Computed values

Formula	Space group	System	expt.	Theory	Volume [Å³ per atom]
Fe3Si	Fm-3m, no. 225	-	volume 11.34 Å³/atom (diffraction)	r2SCAN+rVV10	11
Ge3SeS5	R3	-	-	rev-vdW-DF2	20
Sc2ZrNiCu2Al3	Amm2, no. 38	+0.75% equibiaxial strain in (100)	-	r2SCAN+rVV10	16
PtSi2	C2/m	-	-	GGA-PBEsol	16
PtAu5	P-62m	-2% uniaxial strain along [1-100]	-	EAM (force field)	17
ordered Sr2CaSn0.5Ge0.5Se4	C2/m, no. 12	-	-	MACE-MPA-0 (machine-learned potential)	29
K7Au5Sb4O16	P2, no. 3	-	-	SevenNet-0 (machine-learned potential)	17
CsB3S5	P1, no. 1	uniaxial strain ε = +1.5% along [100]	-	GGA-PBEsol	23